Calculated properties

compound & space group & expt. & method & volume [Å³/atom] \\
\hline
GaMgO₄Sc & P2/m, #10 & - & r2SCAN & 11.2 \\
α-Bi₂O₃ & P2₁/c, #14 & volume = 16.47 Å³/atom (diffraction) & r2SCAN+D4 & 16.4 \\
PtSiSb & Pbca & volume = 18.99 Å³/atom (diffraction) & r2SCAN & 19.5 \\
Cr2Zr2GeO12 & Pbcn & - & r2SCAN & 16.8 \\
As₂CsRh₄Zn₂ & P4/mmm, #123 & - & r2SCAN+rVV10 & 18.9 \\
La10Zn6O21 & Ima2 & - & r2SCAN+U & 14.0 \\
AuBi₁₆O₅₆Zr₁₅ & P1, #1 & - & r2SCAN & 14.8 \\
B₁₈F₂Li₆NaV₈ & P3m1, #156 & - & r2SCAN & 9.6 \\
GeMn₃Zr₂ & P6₃/mmc, #194 & - & r2SCAN & 16.8 \\
ordered In₀.₂₅Ga₀.₇₅Sb & Pmn2₁, #31 & - & r2SCAN+rVV10 & 29.9 \\
Ni9GeIr4Te25 & P3 & - & r2SCAN & 24.2 \\
B₃BeKO₆ & C222₁, #20 & - & r2SCAN & 11.7 \\
LiPTc & P4/nmm, #129 & - & r2SCAN & 15.3 \\
Se₁₀SrY₁₁Zn₂ & P4/nmm, #129 & - & r2SCAN & 24.6 \\
Hf₅N₆Rb & P3̄m1, #164 & - & r2SCAN & 13.0 \\
ilmenite-type O₃SnTi & - & - & r2SCAN & 16.1 \\
wurtzite BrLi & - & BrLi (Fm-3m): volume = 20.81 Å³/atom (diffraction) & r2SCAN+rVV10 & 24.5 \\
Co₃Sn₂Zn & P6/mmm, #191 & - & r2SCAN & 16.5 \\
Mg₃S₄Zr & P6₃/mmc, #194 & - & r2SCAN & 17.6 \\
Ba₄Cs₃K₃O₁₂Ta₂ & F222, #22 & - & r2SCAN+rVV10 & 18.6 \\
AsKSn & P6₃mc, #186 & volume = 31.21 Å³/atom (diffraction) & r2SCAN & 31.6 \\
BaCu₂O₄ & P4/mnc, #128 & - & r2SCAN+rVV10 & 15.5 \\
MoO₃·H₂O & P1̄, #2 & - & r2SCAN & 11.3 \\
ScHfRe3Al & R3m & - & r2SCAN & 17.0 \\
Ge₃Hf₁₄N₁₂ & P6̄m2, #187 & - & r2SCAN & 12.9 \\
B₂MoO₄ & I4̄2d, #122 & - & r2SCAN+U & 10.1 \\
N₂NaNb & R3, #146 & - & r2SCAN & 18.7 \\
CaLiP & Pnma, #62 & - & r2SCAN & 19.0 \\
O₇Pb₂Ta₂ & Ima2, #46 & - & r2SCAN+rVV10 & 14.1 \\
CsSi & P4̄3n, #218 & volume = 38.53 Å³/atom (293 K, diffraction) & r2SCAN+rVV10 & 38.0 \\
Rh3Au2Al4 & I4/mmm & - & r2SCAN & 14.3 \\
GeS₃Si & P2₁/c, #14 & - & r2SCAN+rVV10 & 23.1 \\